DFT results

When InGa3Al4P6As2 (Cm) is calculated with PET-OMAD-S (machine-learned potential), the bulk modulus B<sub>0</sub> is 75 GPa.
We ran PET-OMAD-S (machine-learned potential) on Ge4TeSe3 (R3m) and found that its bulk modulus B<sub>0</sub> is 37 GPa. As measured, Ge4TeSe3 (alloy, P63mc) has a bulk modulus of 20 GPa (synchrotron powder XRD in a diamond anvil cell).